DFT results

Compound; Symmetry; Case; Functional; Remark; Result; experiment
intermetallic RhPd; -; (110)-oriented film, about 8 Å thick ({100} on the underlying cubic axes), with Ag for the outermost Pd; DFT (PBE); -; calculated band gap 0.00 eV; -
tin phosphide (SnP3); R-3m; (10-11) facet, 10.9 Å film; r2SCAN meta-GGA; doubtful: it includes the strain energy of another functional's geometry; surface energy 0.40 J/m2; -
intermetallic YCo5; P6/mmm; Fe substitutional on Co (6-fold site), 6.67% Fe; DFT (PBEsol); -; "density of states within about 0.4 eV of the Fermi level 1.279 states/eV per atom; spin polarisation near the Fermi level -68.84 %; net spin moment of the cell 22.22 μB; largest spin moment on one atom 2.523 μB"; -
WMoSeTe3; P2_1/m; 2D sheet, 1 layer; rev-vdW-DF2; -; hole mass (harmonic mean over directions) 0.583 m_e; -
Ti2Pt2GeSi; R3m; -; DFT-LDA; -; hole mass (harmonic mean over directions) 0.704 m_e; -
Ga3PAs2; Imm2; -; DFT (PBEsol); -; "calculated widest gap near the Fermi level 0.835 eV; calculated gap between filled and empty levels 0.835 eV"; -
Sr2CuO3; Immm; (001) surface, 6.4 Å film; r2SCAN meta-GGA; -; calculated band gap 0.00 eV; bulk Sr2CuO3 (single-chain cuprate, Immm): band gap 1.5 eV
Mg2SnO4; Pbam; (010) surface, 9.8 Å film; PBE0@PBE; -; electron affinity 2.92 eV; -
intermetallic Cu3Sn (0001) surface; P6_3/mmc; 4.3 Å film; PBEsol+D3; -; density of states within about 0.2 eV of the Fermi level 0.497 states/eV per atom; -
LiI; Fm-3m; -; PET-OMAD-S (machine-learned potential); -; volume 25.7 Å³/atom; volume 27.00 Å³/atom (diffraction)
lithium tin fluoride (Li2SnF6); P-31m; (10-10) facet, 17.5 Å film; r2SCAN meta-GGA; -; electron affinity 2.97 eV; -
cadmium antimonide (CdSb); Pbca; (010) facet, 8.4 Å film; DFT (PBEsol); -; electron affinity 3.95 eV; -